First-principles data

ordered Na$_{0.5}$Li$_{0.5}$S (#156) / GW (G₀W₀@PBE) / calculated energy gap: 2.72 eV
Sc$_{4}$Ga$_{3}$BN$_{8}$ (#6) / GGA-PBE / lattice constant a: 5.904 Å / cell parameter along the b axis: 3.375 Å / unit-cell edge length c: 9.963 Å / ρ$_{calc}$: 4.282 g/cc / mean NN distance: 1.902 Å / ∠(a, c) of the conventional cell: 90.25 °
LaNi2Si (R-3m), +1.12% shear strain between [0001] and [11-20] / r²SCAN / mean NN distance: 2.508 Å / shortest Si–neighbor distance in the first coordination shell: 2.348 Å / longest Si–neighbour distance in the first coordination sphere: 2.352 Å
Cu$_{3}$Co (#65) / GGA-PBE / electronic density of states near the Fermi level (within about 0.2 eV): 0.643 states/eV per atom / mean magnitude of the group velocity on the Fermi surface: 4.130 10⁵ m/s / spin polarization ratio near the Fermi energy: -46.50 % / maximum spin magnetic moment on a single atom: 1.501 μB
Ba$_{2}$BiNbO$_{6}$ (#25) / rVV10 / ρ$_{calc}$: 6.206 g/cc / mean NN distance: 2.149 Å / lattice constant a: 4.130 Å / cell parameter along the b axis: 8.047 Å / unit-cell edge length c: 5.416 Å / average distance from the Ba site to its 6 nearest neighbors: 2.831 Å
ordered LiTa$_{0.5}$Nb$_{0.5}$O$_{3}$ (#146), under uniaxial strain of +4.5% in the [1-100] direction / GGA-PBEsol (remark: doubtful) / harmonic mean of the directional hole effective masses: 1.984 m0
ordered Ta$_{0.5}$Nb$_{0.5}$ZrSi$_{2}$ (#47) / GGA-PBE / mean atomic volume: 17.0 Å3/atom
Ti$_{4}$NbN$_{5}$ (#12) / WC / electronic density of states near the Fermi level (within about 0.2 eV): 0.429 states/eV per atom
indium sulphide (#166) / DFT-LDA (remark: without LO-TO splitting) / highest-frequency Γ mode without LO–TO splitting: 294 cm^-1 [experiment: In2S3 (tetragonal defect spinel, I41/amd): highest zone-centre phonon 367 cm⁻¹ (Raman scattering)]
ordered Hf$_{0.25}$Zr$_{0.75}$Se$_{2}$ (#21) / MACE-MPA-0 (machine-learned potential) / mean atomic volume: 27.5 Å3/atom
orthorhombic ZnGeN2 (Pna21) / GGA-PBEsol / static relative permittivity: 10.5
delta-H$_{3}$AlO$_{3}$, biaxially strained by +2% in the (001) plane / DFT-LDA (remark: doubtful) / harmonic mean of the directional hole effective masses: 4.088 m0
rock salt barium sulphide, under uniaxial strain of +2% in the [110] direction / GGA-PBEsol / calculated smallest valence-to-conduction band gap at the same k-point: 2.077 eV [experiment: unstrained BaS (NaCl type, Fm-3m): smallest direct gap 3.94 eV (single crystal, 2 K, direct gap at X point)]
Cd$_{3}$S$_{2}$Te (#156), biaxially strained by -2% in the (0001) plane / DFT-LDA / (0001) out-of-plane strain: 1.814 %
Ge2Sn (I4/mmm) / optB88-vdW / enthalpy of formation: 0.30 eV atom⁻¹
gallium(III) phosphide, at the lattice parameters of GaAs / LDA (VWN) / calculated energy gap: 0.35 eV [experiment: unstrained GaP (F-43m): band gap 2.26 eV (approximate)]